Calculated properties

In the lab, Ni3V2O8 (Cmce) shows a volume of 10.70 Å³/atom (299 K, diffraction).
Q: What does vdW-DF3-opt2 give for kagome-staircase nickel orthovanadate?
A: The volume is 10.5 Å³/atom.

In the lab, Ge (Fd-3m) shows a volume of 22.63 Å³/atom (298 K, diffraction).
Task: estimate the AM05 result for Ge (germanium).
Answer: volume 22.9 Å³/atom

Experimentally, NaVSi2O6 (C2/c) has a volume of 10.67 Å³/atom (diffraction).
Q: What does HSEsol give for NaVSi2O6 in #15?
A: The volume is 10.5 Å³/atom.

In experiments on BiTaO4 (Pnna), the volume is 13.72 Å³/atom (diffraction).
Q: What does rev-vdW-DF2 give for BiTaO4 (bismuth tantalate) in #52?
A: The volume is 14.0 Å³/atom.

Experimentally, CdSO4 (Pmn21) has a volume of 12.12 Å³/atom (diffraction).
Q: What does revPBE+D3 give for alpha-cadmium sulfate in #31?
A: The volume is 12.5 Å³/atom.

In the lab, Pd3P2S8 (P-3m1) shows a volume of 22.54 Å³/atom (diffraction).
Task: estimate the MS2 result for Pd3P2S8 (palladium thiophosphate) in #164.
Answer: volume 24.2 Å³/atom

When La2MgTiO6 (P21/c) is measured, the volume is 12.10 Å³/atom (diffraction).
Q: What does r2SCANh give for La2MgTiO6 (lanthanum magnesium titanate) in #14?
A: The volume is 12.1 Å³/atom.

In the lab, Nd2Zr2O7 (Fd-3m) shows a volume of 13.86 Å³/atom (diffraction).
Q: What does PBE+D3 give for pyrochlore neodymium zirconate?
A: The volume is 13.9 Å³/atom.